1. α-PbO2 (space group #60), -0.8% uniaxial strain along [100]: HSE12 calculated band-gap energy 0.5 eV; vs lab value: unstrained PbO2 (β, P42/mnm): optical gap 1.7 eV
2. CdZn5S4Te2 (space group #146): vdW-DF-cx calculated band-gap energy 1.2 eV
3. AuCl3 (space group P21/c), +3% biaxial strain in the (001) plane, other dimensions held: DFT-LDA calculated band-gap energy 0.9 eV
4. Na2SiS3 (space group #36), on the lattice of Ag2SiS3: hybrid DFT (HSE06) calculated band-gap energy 4.2 eV
5. rhombohedral LaGaO3 (space group R-3c): hybrid DFT (HSE06) calculated band-gap energy 5.5 eV; vs lab value: LaGaO3 (Pnma): band gap 4.4 eV
6. Sr2SH2 (space group P-3m1): DFT (r2SCAN) calculated band-gap energy 2.3 eV
7. AgLi2AcBi2 (space group #164): HSE12s calculated band-gap energy 0.5 eV
8. CuO (space group P42/mmc), +3% shear strain between [001] and [100]: PBEsol+DMFT calculated band-gap energy 2.4 eV
9. PbAg2S2 (space group I41/amd): optB88-vdW calculated band-gap energy 1.2 eV
10. Mg2Hf2SbAs (space group #63): r2SCAN+D3(BJ)-ATM calculated band-gap energy 0.0 eV
11. Sr2Pt4Si3 (space group #119): PBEsol+SOC calculated band-gap energy 0.0 eV
12. CaNiF6 (space group #148), +2.4% biaxial strain in the (11-20) plane: hybrid DFT (HSE06) calculated band-gap energy 4.3 eV